At the SevenNet-0 (machine-learned potential) level, orthorhombic AlB2P2As (Imm2) (at 7.5 GPa) (remark: doubtful: it relaxed to a cell whose proportions differ from the given one's by over 8%) shows a volume of 13.9 Å³ per atom. At the optPBE-vdW level, tetragonal AlCa2Sr (P4mm) shows a volume of 36.2 Å³ per atom. At the DFT (LDA) level, monoclinic GaI (C2/m) shows a volume of 34.6 Å³ per atom. According to DFT (LDA), scheelite-type VYO4 has a volume of 11.2 Å³ per atom. When VYO4 (I41/amd) is measured, the volume is 13.28 Å³/atom (diffraction). At the DFT-PBEsol level, hexagonal AgBaSb (P63/mmc) shows a volume of 30.3 Å³ per atom. Experiment gives AgBaSb (P63/mmc) a volume of 30.99 Å³/atom (diffraction). According to PBEsol+D3, tetragonal NaHS (I4/m) (-2.4% biaxial strain in the (001) plane) has a volume of 15.2 Å³ per atom. At the DFT-HSE06 level, hexagonal La2O3 (P-3m1) shows a volume of 16.3 Å³ per atom. Experimentally, La2O3 (Ia-3) has a volume of 18.62 Å³/atom (diffraction). According to HSEsol, AgSbS (C2/m) (at 3 GPa) has a volume of 21.6 Å³ per atom. According to TPSS, rhombohedral AlGaNP (R3m) (at 4 GPa) has a volume of 15.2 Å³ per atom. At the DFT-PBEsol level, tetragonal SiS2 (I-42d) shows a volume of 21.6 Å³ per atom. In the lab, it shows a volume of 21.34 Å³/atom (diffraction). At the r2SCAN-L level, hexagonal PdSrSb (P-6m2) (+3% uniaxial strain along [1-100]) shows a volume of 27.5 Å³ per atom. According to rVV10, trigonal HgAcO6I (P312) has a volume of 16.2 Å³ per atom. According to DFT-r2SCAN, tetragonal TiCs2Br4Cl2 (I4/mmm) has a volume of 33.9 Å³ per atom. At the DFT (LDA) level, Be4SeO7 (F-43m) shows a volume of 8.3 Å³ per atom. According to DFT (LDA), tetragonal PdNbTa (P4/nmm) has a volume of 16.2 Å³ per atom. According to DFT-r2SCAN, orthorhombic PbCdCu2S2Te2 (Fmm2) (at 2 GPa) has a volume of 25.5 Å³ per atom.